Computed values

## tetragonal rutile SnO$_{2}$, under biaxial strain of -3% in the (001) plane
RPBE results
remark: without LO-TO splitting
ω$_{max}$(Γ): 749 cm⁻¹
experimental value: unstrained SnO2 (rutile, P42/mnm): highest zone-centre phonon = 776 cm⁻¹ (single crystal, B2g, Raman)

## CaSO4 (Pmn21)
DFT (PBE) results
E$_{f}$: -2.2 eV atom⁻¹
experimental value: CaSO4 (anhydrite, Cmcm): formation enthalpy = -1434.5 kJ/mol (298 K)

## magnesium zinc oxide (MgZn$_{5}$O$_{6}$) (P3m1), (0001) plane strained biaxially by +2%, remaining dimensions unchanged
DFT (PBE) results
average distance from each atom to its closest neighbor: 2.028 Å
shortest O–neighbor distance in the first coordination shell: 2.017 Å
longest O bond length in the first coordination shell: 2.038 Å

## La2Ag2ZnSn (Pc)
PET-OMat-S (machine-learned potential) results
cell volume per atom: 25 Å3/atom

## potassium scandium tin oxide (KScSn$_{2}$O$_{6}$) (P4/mmm)
DFT (PBE) results
hole effective mass (harmonic mean over directions): 1.512 m0

## MoRh$_{3}$ intermetallic (Pm$\bar{3}$m), with the lattice vectors of NbRh$_{3}$
DFT (r2SCAN) results
elastic stiffness c44: 169.7 GPa
Poisson's ratio ν$_{H}$ in the Hill approximation: 0.261
longitudinal wave velocity of the polycrystalline aggregate: 6.210 km/s
polycrystalline shear wave velocity: 3.533 km/s
Debye temperature from elastic constants: 480.1 K

## MnFePtCo (P4mm)
DFT (PBE) results
average DOS within approximately ±0.2 eV of the Fermi level: 0.716 states/eV per atom
average v$_{F}$: 3.008 10⁵ m/s
spin polarisation of the electronic states near the Fermi level: -56.16 %
maximum local spin moment: 3.537 μ_B

## zinc blende GaN, (001) plane strained biaxially by +1.5%, remaining dimensions unchanged
GW (G0W0@PBE) results
calculated energy gap: 2.3 eV
experimental value: unstrained GaN (zincblende, F-43m): band gap = 3.3 eV (low temperature)

## zinc hafnium oxide (ZnHfO$_{3}$) (R3c), under biaxial strain of +1% in the (11$\bar{2}$0) plane
DFT (PBE) results
ε$_{⊥}$ (normal to the (11$\bar{2}$0) plane): -0.787 %

## chromium molybdenum nitride (CrMoN$_{2}$) (P6$_{3}$/mmc)
DFT (PBE) results
remark: doubtful
average DOS within approximately ±0.2 eV of the Fermi level: 0.651 states/eV per atom

## tungsten molybdenum nitride (WMo$_{2}$N$_{3}$) (P6$_{3}$/mmc)
PET-MAD-S 1.6 (machine-learned potential) results
cell volume per atom: 10 Å3/atom

## ZnSrSeTe (R3m)
PET-OMat-S (machine-learned potential) results
elastic stiffness c11: -323.1 GPa
elastic stiffness c12: 416.6 GPa
elastic stiffness c13: 25.53 GPa
elastic stiffness c33: 67.13 GPa
elastic stiffness c44: -181.8 GPa

## AuCuSn$_{2}$ intermetallic (P3m1), [0001] axis strained uniaxially by +2%
DFT (LDA) results
remark: doubtful
energy relative to the unstrained structure: 3.746 meV/atom

## titanium niobium aluminum carbide (TiNbAlC) (P$\bar{3}$m1), [1$\bar{1}$00] axis strained uniaxially by -1.2%
DFT (LDA) results
energy relative to the unstrained structure: 1.977 meV/atom
uniaxial stress (+ tensile, − compressive): -3.719 GPa

## strontium scandium rhenium oxide (Sr$_{2}$ScReO$_{6}$) (Fm$\bar{3}$m), under biaxial strain of +1.5% in the (001) plane
SevenNet-l3i5 (machine-learned potential) results
energy relative to the unstrained structure: 5.415 meV/atom
mean in-plane stress σ$_{∥}$ (positive = tensile): 4.267 GPa

## SnMg$_{2}$SiN$_{4}$ (C2), at p = 16 GPa
DFT (r2SCAN) results
longest Mg bond length in the first coordination shell: 2.039 Å
relative volume variation: -8.111 %

## Cd6Hg2MgZnTe10 (Pm), -1% biaxial strain in the (001) plane
DFT (PBE) results
remark: doubtful: the gap is so narrow that the bands may be inverted
hole effective mass (harmonic mean over directions): 0.093 m0

## erniggliite (Tl$_{2}$As$_{2}$SnS$_{6}$), under biaxial strain of -2.4% in the (0001) plane
DFT (PBE) results
cell volume per atom: 26 Å3/atom
experimental value: unstrained Tl2As2SnS6 (P-3): volume = 25.17 Å³/atom (diffraction)

## Ca$_{2}$Bi intermetallic (I4/mmm)
PET-MAD-S 1.6 (machine-learned potential) results
E$_{f}$: -0.9 eV atom⁻¹

## lithium chromium oxide (Li$_{8}$CrO$_{6}$) (P6$_{3}$cm)
DFT (r2SCAN) results
maximum local spin moment: 1.840 μ_B

## WC-type NbN, with the lattice vectors of WN
DFT (PBEsol) results
remark: without LO-TO splitting
ω$_{max}$(Γ): 585 cm⁻¹

## LiNbO3 (C2/m)
DFT (PBE) results
cell volume per atom: 13 Å3/atom
experimental value: LiNbO3 (R3c): volume = 10.62 Å³/atom (diffraction)

## Ca2Sc2CAs2 (P-6m2), +3.6% uniaxial strain along [0001]
RPBE results
energy relative to the unstrained structure: 8.504 meV/atom
uniaxial stress (+ tensile, − compressive): 3.127 GPa

## Ca2TiMnO6 (Fm-3m)
DFT (r2SCAN) results
remark: not the ground state
magnetization M: 0.3 Bohr magnetons per atom

## Na (Fm-3m)
MACE-MPA-0 (machine-learned potential) results
cell volume per atom: 37 Å3/atom
experimental value: Na (Im-3m): volume = 37.98 Å³/atom (78 K, diffraction)

## Pt2P (Fm-3m)
DFT (LDA) results
cell volume per atom: 15 Å3/atom

## vanadium tin lead hydride (V$_{2}$SnPbH$_{2}$) (Pmm2)
DFT (PBE) results
magnetization M: 0.6 Bohr magnetons per atom

## strontium silver zirconium sulfide (SrAg$_{2}$ZrS$_{4}$) (Cmm2)
DFT (r2SCAN) results
bulk modulus K: 57 GPa

## hafnium vanadium nitride (HfV$_{3}$N$_{4}$) (P4/mmm), with the lattice vectors of HfTi$_{3}$N$_{4}$
DFT (PBEsol) results
magnetization M: 0.1 Bohr magnetons per atom

## magnesium cadmium zinc selenide (MgCd$_{2}$Zn$_{3}$Se$_{6}$) (P31m), [1$\bar{1}$00] axis strained uniaxially by +1.2%
DFT (LDA) results
cell volume per atom: 24 Å3/atom

## barium strontium lead oxide (Ba$_{2}$SrPbO) (P4/mmm), under biaxial strain of +3.6% in the (001) plane
LAK results
mean in-plane stress σ$_{∥}$ (positive = tensile): 1.870 GPa

## Fe$_{2}$CoPtNi$_{8}$ intermetallic (Amm2), [001] axis strained uniaxially by -2.4%
PET-OMat-S (machine-learned potential) results
energy relative to the unstrained structure: 5.489 meV/atom
uniaxial stress (+ tensile, − compressive): -6.721 GPa